Computed values

When LiO3Ta (space group R-3c) is calculated with PBEsol (remark: doubtful), the ΔHf is -2.78 eV per atom. When LiO3Ta (rhombohedral, R3c) is measured, the formation enthalpy is -1416 kJ/mol (powder, 298 K, oxide melt solution calorimetry with thermochemical cycle).
When CHf3N2 (space group C2/m) is calculated with PET-OMAD-S (machine-learned potential), the average volume per atom is 11.7 A^3/atom.
When B4NP3 (space group Pmm2) is calculated with GFN1-xTB (tight binding), the average volume per atom is 10.3 A^3/atom.
When LiLaW2Se8 (space group I-4) is calculated with RPBE, the harmonic average of the effective mass of holes over crystal directions is 1.024 m_e.